First-principles data

Task: estimate the rVV10 result for PCl3 [#173].
Answer: V/N 28.2 Å^3/atom

Q: What does r2SCAN+rVV10 give for AuMgBa [#129]?
A: The V/N is 29.4 Å^3/atom.

Q: What does PET-OMat-S (machine-learned potential) give for Cd7MgTe8 [#156]?
A: The V/N is 36.1 Å^3/atom.

Task: estimate the GGA-PBEsol result for Pt4Mo [#87] (+1% biaxial strain parallel to (001)).
Answer: V/N 15.1 Å^3/atom

Task: estimate the r2SCAN+rVV10 result for GaMn2B6 [#166].
Answer: V/N 8.7 Å^3/atom

Q: What does HSE06 hybrid DFT give for Al3PtNb2 [#65]?
A: The V/N is 15.8 Å^3/atom.

Q: What does PET-MAD-S 1.6 (machine-learned potential) give for VNa3O4 [#121]?
A: The V/N is 14.7 Å^3/atom.

Task: estimate the r2SCAN meta-GGA result for SiSn [I212121].
Answer: V/N 26.8 Å^3/atom

Q: What does SevenNet-l3i5 (machine-learned potential) give for GaPt2Sr2Ge [#99] (remark: doubtful: it relaxed to a cell whose proportions differ from the given one's by over 8%)?
A: The V/N is 25.8 Å^3/atom.

Task: estimate the r2SCAN50 result for Cd4BeSeTe4 [#160].
Answer: V/N 30.7 Å^3/atom

Q: What does HISS give for Ga2In4As3Sb3 [#156] (+1% [1-100] uniaxial strain)?
A: The V/N is 29.4 Å^3/atom.

Q: What does GGA-PBEsol give for RuTiCN [Amm2]?
A: The V/N is 9.6 Å^3/atom.

Q: What does PET-MAD-S 1.6+D3(BJ) (machine-learned potential) give for 3R-MoS2 [R3m] (at 2 GPa)?
A: The V/N is 17.1 Å^3/atom.
Measurements on MoS2 (R3m) at ambient pressure find a volume of 17.73 Å³/atom (diffraction).

Task: estimate the GGA-PBEsol result for Hg8CaSr3 [#8].
Answer: V/N 26.6 Å^3/atom

Task: estimate the r2SCAN+D3(BJ) result for 2H-WSe2.
Answer: V/N 20.5 Å^3/atom
Experiment gives it a volume of 20.15 Å³/atom (diffraction).

Q: What does AM05 give for BiRhNb [#216] (remark: doubtful)?
A: The V/N is 20.4 Å^3/atom.